DFT-r2SCAN run on ReSTe (#216), (111)-plane biaxial strain: +2% finished: lattice constant a = 10.23 Å, density = 8.585 g/cm³, mean distance to the nearest neighbour = 2.499 Å, shortest distance from Re to its first shell of neighbours = 2.331 Å, longest distance from Re to its first shell of neighbours = 2.334 Å, strain normal to the (111) plane = -1.181 %; vs expt.: unstrained ReSTe (F-43m): a = 10.057 Å (diffraction)